hexagonal W2VN3 (P-6m2, #187); r²SCAN; formation energy -0.6 eV per atom
AgCuTi (P3m1); GGA-PBEsol; formation energy 0.1 eV per atom
tetragonal RuCuTi2 (P4/mmm, #123); PET-OMAD-S (machine-learned potential); formation energy -0.4 eV per atom
trigonal BeAl2C2 (P-3m1, #164); r²SCAN; formation energy 0.1 eV per atom
tetragonal YNi2P2 (I4/mmm, #139); DFT-LDA (remark: doubtful: it includes the strain energy of another functional's geometry); formation energy -1.1 eV per atom
MgCdSe2 (R-3m); GGA-PBEsol; formation energy -0.8 eV per atom
TiMoN2 (P-6m2); r²SCAN; formation energy -1.1 eV per atom
Heusler YCu2In (Fm-3m); DFT-LDA; formation energy -0.4 eV per atom
tetragonal RhAgCu2 (P4/mmm, #123); AM05; formation energy 0.1 eV per atom
tetragonal RuIrGeSi (P4mm, #99); GGA-PBEsol; formation energy -0.4 eV per atom
CaC2-I; rev-vdW-DF2; formation energy -0.1 eV per atom [experiment: formation enthalpy -59.8 kJ/mol (C11, 298 K)]
cubic ordered LaSb0.25P0.75 (Pm-3m, #221); PET-OMAD-S (machine-learned potential); formation energy -1.3 eV per atom
rhombohedral HfNbC (R3m, #160); GGA-PBEsol; formation energy -0.6 eV per atom
hexagonal TiWN2 (P-6m2, #187); GGA-PBE; formation energy -1.0 eV per atom
HgBe2P2 (P-3m1); r²SCAN; formation energy 0.0 eV per atom
B2 OsSi; GGA-PBEsol; formation energy -0.4 eV per atom [experiment: OsSi (P213): formation enthalpy -65.2 kJ/mol (298 K)]
cubic ordered CdSe0.75S0.25 (P-43m, #215); PET-OMAD-S (machine-learned potential); formation energy -0.6 eV per atom
cubic CaPb3Te4 (Pm-3m, #221); PET-OMAD-S (machine-learned potential); formation energy -0.7 eV per atom
cubic ordered Hf0.25Ti0.75N (Pm-3m, #221); revPBE (remark: doubtful: it includes the strain energy of another functional's geometry); formation energy -1.7 eV per atom
TaSiC2 (P-4m2); DFT-LDA; formation energy 0.1 eV per atom
trigonal CaTa2O6 (P-31m, #162); GGA-PBEsol; formation energy -3.1 eV per atom
trigonal MgPbSnSe3 (P3m1, #156); BLYP; formation energy -0.8 eV per atom
Hf2CN (R-3m); r²SCAN; formation energy -1.6 eV per atom
tetragonal HfTiNbN3 (I4mm, #107); PET-MAD-S 1.6 (machine-learned potential); formation energy -1.7 eV per atom
hexagonal TaMoN2 (P-6m2, #187); r²SCAN; formation energy -0.8 eV per atom
Nb2CIn MAX phase (P63/mmc, #194); GGA-PBEsol; formation energy -0.5 eV per atom
cubic Sc3PbS4 (Pm-3m, #221); PET-OMAD-S (machine-learned potential); formation energy -1.4 eV per atom
zircon-type YAsO4; GGA-PBEsol; formation energy -2.5 eV per atom
trigonal SrSi2 (P-3m1, #164); GGA-PBEsol; formation energy -0.4 eV per atom [experiment: SrSi2 (I41/amd): formation enthalpy -120.9 kJ/mol (298 K, Knudsen effusion mass spectrometry and weight loss)]
cubic ordered Na0.75Li1.25O (P-43m, #215); DFT-LDA; formation energy -1.8 eV per atom
hexagonal ZrWC2 (P-6m2, #187); GGA-PBE (remark: doubtful: it includes the strain energy of another functional's geometry); formation energy -0.4 eV per atom
tetragonal NbRuRhAl (P4mm, #99); GGA-PBEsol; formation energy -0.6 eV per atom